Computed values

cubic K3CoF6 (potassium hexafluorocobaltate(III)) (space group Fm-3m) / PBE+U / ΔEf -2.73 eV atom⁻¹
rhombohedral Cu3CrF12 (space group R-3c) / r2SCAN+U / ΔEf -2.03 eV atom⁻¹
Sr12(O2)13 (space group P-1) / G0W0@r2SCAN / offset of the lowest direct bandgap above the fundamental bandgap in one-shot GW before excitonic corrections 0.00 eV
CuPdGeO4 (space group Imma) / the learned potential PET-MAD, at its own relaxed structure and not DFT's / volume after relaxation with a machine learning potential 12.46 Å³ per atom / MLFF-predicted E_form after MLFF relaxation -0.987 eV atom⁻¹ / machine-learned force field energy above the hull of competing phases at MLFF-optimised geometries 170 meV atom⁻¹
tetragonal LaAlSi (space group I-4m2) / r²SCAN / modulus of elasticity in shear 59 GPa / E-modulus 143 GPa
orthorhombic ScTi2Al (space group Cmcm) / GGA-PBE / magnetization M 0.18 μB/atom
CuNiO2 (space group C2/m) / r2SCAN+U / ρ 6.65 g/cm3 / decomposition energy (negative if stable) 24 meV atom⁻¹
triclinic Co3Fe2F15 (space group P-1) / r2SCAN+U / ΔEf -2.32 eV atom⁻¹
rhombohedral ScAlO3 (scandium aluminate) (space group R3c) / r²SCAN / electronic contribution to the dielectric constant from r2SCAN 3.90
tetragonal Zr2Ti2SbAs (space group I4mm) / r²SCAN / atomic volume 19.1 Å³ per atom
orthorhombic Sr3AsN (space group Pnma) / r2SCAN+rVV10 / calculated smallest direct band-gap energy Eg,dir 1.10 eV
rhombohedral InVMoO7 (space group R-3) / r²SCAN / atomic volume 18.9 Å³ per atom
LiMg2Cd2P3 (space group P21/m) / GGA-PBEsol / atomic volume 21.3 Å³ per atom
trigonal Na2PdC2 (space group P-3m1) / r2SCAN+rVV10 / modulus of elasticity in shear 21.6 GPa / E-modulus 57 GPa
tetragonal PbZnTeO6 (space group P42nm) / r2SCAN+rVV10 / modulus of elasticity in shear 64 GPa / E-modulus 171 GPa
monoclinic RbMn3CrO8 (space group Cm) / r2SCAN+rVV10 / maximum magnetic moment on an individual atom 2.53 μ_B / volume magnetization μ0M 0.00 T / energy of the lowest non-ferromagnetic order relative to the ferromagnetic state -31 meV per magnetic atom
K2SrSn4 (space group I4/mcm) / r²SCAN / ΔEf -0.41 eV atom⁻¹
B2S2O9 (space group C2) / r²SCAN / atomic volume 11.1 Å³ per atom
rhombohedral Th3Be2Si2C (space group R-3m) / r²SCAN / modulus of elasticity in shear 90.2 GPa / E-modulus 217 GPa
tetragonal Ta2Ge (space group I4/mcm) / GGA-PBE / atomic volume 17.0 Å³ per atom
tetragonal Zr4Sb2H (space group I4mm) / r²SCAN / magnetization M 0.00 μB/atom
chalcopyrite silver indium selenide / r2SCAN+rVV10 / magnetization M 0.00 μB/atom
BiAl2AsO6 (space group P-3) / r2SCAN+rVV10 / ρ 5.43 g/cm3 / cohesive energy 5.34 eV atom⁻¹
tetragonal Na3PO4 (trisodium phosphate) (space group I-42d) / HSE / calculated band gap Eg 6.44 eV
Li6Ni2N3 (space group Amm2) / r²SCAN / atomic volume 11.2 Å³ per atom
tetragonal MnFeO4 (space group I-4) / r2SCAN+U / maximum magnetic moment on an individual atom 3.71 μ_B / volume magnetization μ0M 0.34 T / energy of the lowest non-ferromagnetic order relative to the ferromagnetic state -162 meV per magnetic atom
tetragonal KVN2 (space group I-42d) / r²SCAN / calculated smallest direct band-gap energy Eg,dir 1.23 eV
cubic HfCo2Zn (space group Fm-3m) / r²SCAN / ΔEf -0.25 eV atom⁻¹
LuBi2O4I (space group P4/mmm) / DD-RSH-CAM with spin-orbit coupling / calculated band gap Eg 2.32 eV
triclinic AgAuF9 (space group P1) / GGA-PBE / atomic volume 17.1 Å³ per atom
rock salt manganese(II) oxide / r2SCAN+rVV10 / ΔEf -1.92 eV atom⁻¹; vs experiment: formation enthalpy = -385.2 kJ/mol (powder, tabulated thermochemical value)
cubic Li3NbSe4 (space group P-43m) / HSE / calculated band gap Eg 3.12 eV